Simulation summary

Ta2Co [I4/mcm] | PBEsol | density of states within about 0.2 eV of the Fermi level 0.830 states/eV per atom | Drude plasma energy (mean over directions) 3.735 eV | Drude plasma energy (in the basal plane) 3.772 eV | Drude plasma energy (along c) 3.659 eV | resistivity times mean free path, ρλ (mean over directions) 12.44 10⁻¹⁶ Ω m² | resistivity times mean free path, ρλ (in the basal plane) 12.39 10⁻¹⁶ Ω m²
nitrogen [P63/mmc, No. 194], +1.5% [11-20] uniaxial strain | r2SCAN+D3(BJ) (remark: without LO-TO splitting) | highest zone-center phonon 2498 cm-1 [measured: unstrained N2 (Pa-3): highest zone-centre phonon = 2328 cm⁻¹ (Raman)]